Simulation summary

When Sr2TiFeO6 in Fm-3m (+1.5% uniaxial strain along [110]) is calculated with PET-OMat-S (machine-learned potential), the average volume per atom is 12.2 Å³/atom.
When CdO (cadmium oxide) in Fm-3m is calculated with PBE, the polycrystalline P-wave velocity is 4.870 km s⁻¹, the polycrystalline transverse sound velocity is 2.361 km s⁻¹ and the Debye temperature (elastic) is 330.4 K. In the lab, it shows a Debye temperature of 255 K (NaCl type, 298 K, diffraction, X-ray Debye-Waller factors).
We ran LDA on In₂ClBr in P4/mmm and found that its harmonic mean of the directional hole effective masses is 0.143 m₀.
When a two-dimensional structure of MnGa₂S₄ (manganese gallium sulfide) (under an in-plane biaxial strain of +2.25%) is calculated with PBE+rVV10L, the magnetization M is 0.64 Bohr magnetons per atom.
We ran Stillinger-Weber (force field) on CdHgZnS₃ (cadmium mercury zinc sulfide) in P3m1 and found that its Hill shear modulus is 32.72 GPa, its polycrystalline Young's modulus (Hill) is 85.97 GPa, its second-order elastic constant C11 is 127.5 GPa, its second-order elastic constant C12 is 53.30 GPa, its second-order elastic constant C13 is 50.86 GPa and its second-order elastic constant C33 is 127.7 GPa.
When fcc Rh is calculated with PBEsol, the D(E) averaged from about 0.2 eV below to about 0.2 eV above EF is 1.291 states/eV per atom, the ⟨vF⟩ is 6.163 10⁵ m/s, the Hill shear modulus is 177.4 GPa, the polycrystalline Young's modulus (Hill) is 444.1 GPa, the second-order elastic constant C11 is 475.0 GPa and the second-order elastic constant C12 is 209.6 GPa. In experiments on Rh (Fm-3m), the shear modulus is 150 GPa (fcc, 293 K), the Young's modulus is 386.4 GPa (fcc, annealed), the C11 is 413 GPa (fcc, 300 K) and the C12 is 193.5 GPa (single crystal, 300 K).
We ran PBEsol on HfTi₇Si₈ (hafnium titanium silicide) in Pm and found that its average volume per atom is 14.9 Å³/atom.
We ran CHGNet 0.3.0 (machine-learned potential) on monoclinic Gd2O3 in C2/m (-1.2% biaxial strain in the (001) plane) and found that its average volume per atom is 14.6 Å³/atom. Experiment gives unstrained Gd2O3 (Ia-3) a volume of 15.70 Å³/atom (diffraction).
We ran HSE06 on rutile HfO₂ in P4₂/mnm and found that its calculated bandgap energy is 5.55 eV. In experiments on HfO2 (monoclinic, P21/c), the band gap is 5.7 eV.
We ran LDA on SnGe (tin germanide) in P6₃mc (+1.2% (11-20) biaxial strain) and found that its strain-induced change in total energy is 3.232 meV per atom and its mean in-plane stress (negative in compression) is 1.476 GPa.
When CsTmCrO4 in Imm2 is calculated with PBE+U, the a-axis length is 6.220 angstrom, the lattice parameter b is 9.623 angstrom and the lattice parameter c is 10.49 angstrom.
We ran MACE-MPA-0 (machine-learned potential) on La₂FeAlO₆ (lanthanum iron aluminum oxide) in I4/m (+1.5% (110) biaxial strain) and found that its average volume per atom is 12.0 Å³/atom.
We ran rev-vdW-DF2 on AlB₅As₆ in Pm (+3% (100) biaxial strain) and found that its d_max from As to its first coordination shell is 2.432 angstrom and its out-of-plane strain ε⊥ for the (100) orientation is -1.090 %.
When TaNb₂N₃ (tantalum niobium nitride) in C2/m (under 5 GPa pressure) is calculated with PBE, the d_max from N to its first coordination shell is 2.278 angstrom and the relative volume change is -1.552 %.
We ran PBE on Fe₃Ni₃AlSb (iron nickel aluminum antimonide) in Amm2 (-1.5% (001) biaxial strain) and found that its calculated bandgap energy is 0.00 eV.
We ran MACE-MPA-0 (machine-learned potential) on Ca₂MgH₄Sb₂O₁₀ in P-1 and found that its average volume per atom is 12.3 Å³/atom.
When hexagonal close-packed Ru (under 16 GPa pressure) is calculated with PET-OMAD-S (machine-learned potential), the average volume per atom is 12.7 Å³/atom. In the lab, Ru (P63/mmc) at ambient pressure shows a volume of 13.57 Å³/atom (diffraction).
When Sr₂SnGeF₈ in P4mm is calculated with mBJ, the calculated direct band gap is 4.570 eV.
When cubic CsSnI₃ (-0.8% (111) biaxial strain) is calculated with PBE, the mean in-plane stress (negative in compression) is -0.151 GPa.
We ran PBE on W₂TiVO₈ (tungsten titanium vanadium oxide) in Immm ((001) biaxial strain, ε∥ = +2.4%, ε⊥ = 0) (remark: not the ground state; doubtful) and found that its magnetization M is 0.22 Bohr magnetons per atom.
When CuAu-I ordered InGaAs₂ in P-4m2 (-1.5% (001) biaxial strain) is calculated with PBEsol, the average volume per atom is 25.0 Å³/atom.
When CuAl2-type AgIn₂ ((100) biaxial strain, ε∥ = +3.6%, ε⊥ = 0) is calculated with PBEsol, the D(E) averaged from about 0.2 eV below to about 0.2 eV above EF is 0.407 states/eV per atom and the mean in-plane stress (negative in compression) is 4.456 GPa.
When Ba2ZrSnO6 in P4/mmm is calculated with PBEsol, the calculated bandgap energy is 1.89 eV. When BaZr0.5Sn0.5O3 (alloy, Pm-3m) is measured, the band gap is 4.2 eV (UV-vis diffuse reflectance at room temperature).
We ran PBEsol on LaPbAlTiO₆ in P4₂/mmc (-2% (001) biaxial strain) (remark: doubtful) and found that its CBM effective mass is 1.26 m₀.